Computed values

LDA run on SnC (P-6m2, #187) finished: calculated band gap = 0.6 eV
HSE06 run on CaCdGeP2 (P63mc), -2% uniaxial strain along [11-20] finished: calculated band gap = 0.2 eV
HSE06 run on 2H-YCuO2 finished: calculated band gap = 4.1 eV; vs expt.: YCuO2 (phase not stated): optical gap = 3.5 eV
optB88-vdW run on A15 Cr3Si, under an applied pressure of 16 GPa finished: calculated band gap = 0.0 eV; vs expt.: Cr3Si (A15, Pm-3n) at ambient pressure: band gap = 0 eV (metallic, no gap)
r²SCAN+rVV10 run on ZrWTe8 (P422, #89) finished: calculated band gap = 0.0 eV
WC run on CoO2, sheet, +0.8% uniaxial strain in its plane, at right angles to a shortest lattice vector finished: calculated band gap = 0.0 eV
HSE06@PBE run on GaAlN2 (P3m1, #156), shear strain of +4.5% between the [0001] and [1-100] directions finished: calculated band gap = 3.8 eV
PBEsol run on InAl (Pm-3m, #221), lattice parameters set to InSn values finished: calculated band gap = 0.0 eV
PBE+D3(BJ) run on BaGeAs2 (P3m1, #156), lattice parameters set to PbGeAs2 values finished: calculated band gap = 0.0 eV
GLLB-SC run on MgZnO2 (Pmma), +2% biaxial strain in the (100) plane finished: calculated band gap = 3.3 eV; vs expt.: MgZnO2 (alloy, P63mc): band gap = 4.5 eV (film)
PBEsol run on stannite Cu2HgSnSe4, +4.5% [001] uniaxial strain finished: calculated band gap = 0.0 eV; vs expt.: unstrained Cu2HgSnSe4 (stannite, I-42m): band gap = 0.17 eV (300 K, direct)
HSE06@PBE run on Cd3Zn3Se2Te4 (P3m1, #156), +3% [1-100] uniaxial strain finished: calculated band gap = 0.8 eV
GW (G₀W₀@PBE) run on SnO2 (P63mc, #186), (0001)-plane biaxial strain: +3% finished: calculated band gap = 1.7 eV; vs expt.: unstrained SnO2 (P42/mnm): band gap = 3.6 eV (bulk)
PBEsol run on Ti3W3Ru7 (R3m, #160), (0001)-plane biaxial strain: -1.2% finished: calculated band gap = 0.0 eV
LDA run on InGa3AlN5 (P1), P1 order with 60% unlike pairs finished: calculated band gap = 1.4 eV
GW (G₀W₀@PBE) run on hexagonal BN, -0.8% [1-100] uniaxial strain finished: calculated band gap = 5.1 eV; vs expt.: unstrained BN (hexagonal, P63/mmc): band gap = 6.4 eV (approximate)
r2SCAN run on RhO2 (P42/mnm), +0.75% uniaxial strain along [110] finished: calculated band gap = 0.0 eV
HSEsol run on HfSnO4 (Pmn21, #31), under an applied pressure of 20 GPa finished: calculated band gap = 5.1 eV
WC run on Hg2SSe (P3m1, #156) finished: calculated band gap = 0.0 eV
r2SCAN run on Pt3NiGeSi3 (Pm, #6), under an applied pressure of 5 GPa finished: calculated band gap = 0.0 eV
PBEsol run on Nb2SnGeO8 (Cmm2, #35) finished: calculated band gap = 0.0 eV
PBE0@PBE run on BeZnO2 (P3m1, #156), -1.5% [1-100] uniaxial strain finished: calculated band gap = 4.7 eV
r2SCAN run on Fe3Pd4Pt (I4/mmm, #139) finished: calculated band gap = 0.0 eV
HSE06@PBE run on montroydite (HgO) (Pnma), +1.5% shear strain between [001] and [100] finished: calculated band gap = 2.2 eV; vs expt.: unstrained HgO (Pnma): band gap = 2.2 eV
HSE06@PBE run on rhombohedral KNbO3 (R3m, #160), -0.8% [11-20] uniaxial strain finished: calculated band gap = 4.1 eV
HSE06@PBE run on HfSiO4 (F-43m, #216), +2% equibiaxial strain in (001), other strain components zero finished: calculated band gap = 6.3 eV; vs expt.: unstrained HfSiO4 (amorphous): band gap = 6.0 eV
HSE06 run on Pb2SnTiO6 (P4mm) finished: calculated band gap = 2.3 eV
HSEsol run on ZnCd5Te6 (P31m, #157), +2% equibiaxial strain in (0001), other strain components zero finished: calculated band gap = 1.3 eV
LDA run on AlB5N6 (Amm2, #38) finished: calculated band gap = 2.2 eV
r²SCAN0 run on W2S3Se (P3m1) finished: calculated band gap = 2.1 eV
PBE+rVV10L run on Na2InScF6 (Fm-3m, #225) finished: calculated band gap = 2.3 eV
r2SCAN run on Li2BrCl (Imma, #74) finished: calculated band gap = 6.2 eV